First-principles data

| formula | space group | case | functional | remark | result | experimental value |
|---|---|---|---|---|---|---|
| Ti₂Mg₅ | R-3m, No. 166 | - | EAM (force field) | - | shear modulus (Hill average) 20.90 GPa; Young's modulus (Hill average) 55.30 GPa; elastic constant C11 95.30 GPa; elastic constant C12 42.07 GPa; elastic constant C13 26.28 GPa; elastic constant C33 90.51 GPa | - |
| CrPt₂ | Cmcm, No. 63 | - | GGA-PBEsol | - | volume 14.1 Å³/atom | - |
| zinc-blende aluminum nitride | - | P = 6 GPa | GW (G₀W₀@HSE06) | - | computed smallest direct gap 6.783 eV | AlN (F-43m): smallest direct gap 5.93 eV (film, spectroscopic ellipsometry) |
| C₁₀H₄Br₂N₄S₄ | P2₁/c, No. 14 | P = 4 GPa | r2SCAN+D3(BJ) | - | volume 12.6 Å³/atom | C10H4Br2N4S4 (P21/c) at ambient pressure: volume 15.41 Å³/atom (296 K, diffraction) |
| In2PdHg2Cl8 | C2/m | - | rVV10 | - | lowest optical phonon at the zone centre (negative if imaginary) 28.36 cm⁻¹ | - |
| Sn₂Te₂Se | Cmc2₁, No. 36 | uniaxial strain ∥ [100]: -0.75% | r2SCAN meta-GGA | - | computed band gap 0.00 eV | - |
| SrAu₃Ni₂ | P6/mmm, No. 191 | - | GGA-PBEsol | - | transverse speed of sound in a polycrystal 2.058 km/s; elastic Debye temperature 262.1 K | - |
| Sr2Zn3Ga4Si | P-4m2 | -1.6% biaxial strain in the (001) plane | GGA-PBEsol | - | computed band gap 0.00 eV | - |
| Co3Ni | P63/mmc | - | GGA-PBEsol | - | formation energy -0.02 eV/atom | - |
| Sr₂AgO₂Cl | R-3m, No. 166 | - | GGA-PBEsol | doubtful | hole mass (harmonic mean over directions) 5.097 m_e | - |
| Pd3Au2In2 | C2/m | - | PET-OMat-S (machine-learned potential) | - | lowest optical phonon at the zone centre (negative if imaginary) 56.59 cm⁻¹ | - |
| ordered Mg₀.₈Zn₀.₂S | R3m, No. 160 | uniaxial strain ∥ [11-20]: -1.5% | AK13 | - | computed smallest direct gap 4.150 eV | - |